Computed values

rigid-ion Morse (force field) gives ordered Ca$_{0.5}$Sr$_{0.5}$Ti$_{0.5}$Zr$_{0.5}$O$_3$ (F-43m, #216) an atomic volume of 12.9 Å^3/atom.
Measurements on GaAs (F-43m) find a volume of 22.59 Å³/atom (diffraction). DFT-r2SCAN gives wurtzite GaAs (P63mc) an atomic volume of 22.9 Å^3/atom.
r²SCAN+rVV10 predicts that Ca$_2$P (R-3m, #166) has an atomic volume of 34.7 Å^3/atom.
DFT-PBE predicts that CaMgCo2Al8 (Cmmm) (+2% biaxial strain in the (001) plane) has an atomic volume of 18.2 Å^3/atom.
In experiments on CoGa3 (P42/mnm), the volume is 15.33 Å³/atom (diffraction). PET-OMat-S (machine-learned potential) gives CoGa$_3$ (P4$_2$/mnm, #136) an atomic volume of 16.0 Å^3/atom.
PET-OMat-S (machine-learned potential) gives GeSi3C3Sn (Pm) an atomic volume of 14.2 Å^3/atom.
Experimentally, unstrained NaNiO2 (C2/m) has a volume of 9.98 Å³/atom (diffraction). SevenNet-l3i5 (machine-learned potential) predicts that O'3-NaNiO2 (C2/m) (-1.2% biaxial strain in the (001) plane) has an atomic volume of 10.1 Å^3/atom.
When O3PbTi (P4mm) is measured, the volume is 12.67 Å³/atom (158 K, diffraction). SCAN predicts that cubic O$_3$PbTi has an atomic volume of 12.1 Å^3/atom.
In experiments on Sb2Te3 (R-3m), the volume is 31.97 Å³/atom (302 K, diffraction). PBE+D3(BJ) predicts that β-Sb$_2$Te$_3$ (C2/m, #12) has an atomic volume of 30.6 Å^3/atom.
DFT-PBEsol predicts that ordered Mg$_{0.5}$Zn$_{0.5}$O (P-3m1, #164) (uniaxially strained by -2.4% along [11-20]) has an atomic volume of 9.4 Å^3/atom.
Measurements on unstrained N2OSi2 (Cmc21) find a volume of 11.76 Å³/atom (diffraction). DFT (LDA) predicts that sinoite (N$_2$OSi$_2$) (uniaxially strained by +2% along [100]) has an atomic volume of 12.0 Å^3/atom.
Stillinger-Weber (force field) predicts that ordered Cd$_{0.5}$Hg$_{0.5}$S (P3m1, #156) (ordering with P3m1 symmetry, 17% of pairs unlike) has an atomic volume of 25.0 Å^3/atom.
As measured, unstrained Lu2O7Si2 (C2/m) has a volume of 12.51 Å³/atom (293 K, diffraction). SevenNet-l3i5 (machine-learned potential) gives C-type Lu$_2$O$_7$Si$_2$ (biaxially strained by +2% in the (001) plane) an atomic volume of 12.9 Å^3/atom.
Experimentally, GaP (F-43m) has a volume of 20.24 Å³/atom (diffraction). DFT-PBEsol gives wurtzite GaP (P6$_3$mc, #186) an atomic volume of 20.1 Å^3/atom.
PBE+U gives CrFeO$_5$Pb (C2/m, #12) an atomic volume of 16.9 Å^3/atom.
GFN1-xTB (tight binding) gives RuCo2NiSi8 (C2/m) an atomic volume of 14.6 Å^3/atom.
PBE+D3(BJ) predicts that NbS$_4$W (Cm, #8) has an atomic volume of 17.8 Å^3/atom.
PBE+D4+U predicts that cubic Cs2CuAlCl6 (Fm-3m, no. 225) has an atomic volume of 24.9 Å^3/atom.
Experiment gives unstrained O3W (P21/c) a volume of 13.24 Å³/atom (diffraction). DFT-PBEsol predicts that monoclinic O$_3$W (P2$_1$/c, #14) (biaxially strained by -1% in the (001) plane) has an atomic volume of 13.5 Å^3/atom.
PBE+D3(BJ) gives ordered BiSbSe$_{1.5}$Te$_{1.5}$ (Cm, #8) (uniaxially strained by -1% along [010]) an atomic volume of 29.8 Å^3/atom.
SevenNet-0+D3(BJ) (machine-learned potential) gives ordered ZnS$_{0.5}$Se$_{0.5}$ (P-4m2, #115) (biaxially strained by -1.6% in the (001) plane) an atomic volume of 20.8 Å^3/atom.
DFT-PBE gives In$_3$Ni$_2$Pd (R3m, #160) (at a pressure of 4 GPa) an atomic volume of 18.3 Å^3/atom.
DFT-PBE predicts that CHf$_2$Si (Pmmn, #59) has an atomic volume of 15.8 Å^3/atom.
RPBE predicts that MgSe$_3$Zn$_2$ (Imm2, #44) (uniaxially strained by +3% along [001]) has an atomic volume of 25.8 Å^3/atom.
DFT-PBE gives CaNi$_4$O$_8$ (R-3m, #166) (biaxially strained by -3.6% in the (0001) plane) an atomic volume of 11.7 Å^3/atom.
DFT-PBEsol gives HfO$_6$RuSn$_2$ (P4/mmm, #123) an atomic volume of 12.8 Å^3/atom.
Measurements on unstrained CLi (Immm) find a volume of 11.99 Å³/atom (diffraction). PET-OMat-S (machine-learned potential) gives CLi (Immm, #71) (biaxially strained by +3% in the (010) plane) an atomic volume of 12.4 Å^3/atom.
DFT-PBEsol predicts that D022 Al$_3$Nb (biaxially strained by +1.5% in the (001) plane) has an atomic volume of 16.1 Å^3/atom.
DFT-PBE predicts that AsIn$_2$N (R3m, #160) (biaxially strained by -1.5% in the (11-20) plane) has an atomic volume of 21.9 Å^3/atom.
PBE+U gives Mn$_2$O$_7$Sc$_2$ (Fd-3m, #227) an atomic volume of 10.4 Å^3/atom.
DFT-PBEsol gives NaCuB2Te4 (I422) an atomic volume of 21.3 Å^3/atom.
DFT-r2SCAN gives HfSnTe2Se2 (C2) (+0.75% uniaxial strain along [100]) an atomic volume of 37.0 Å^3/atom.